CdRh2O4 (Fd-3m): calculated and measured properties

Lattice constant a
- calculated, PBE: 8.892 Å
- calculated, r2SCAN: 8.815 Å
- calculated, PBEsol: 8.768 Å
- experiment: 8.781 Å (spinel)
- experiment: 8.73 Å (powder, diffraction)
- experiment: 8.722 Å (powder, experimental value quoted from earlier work)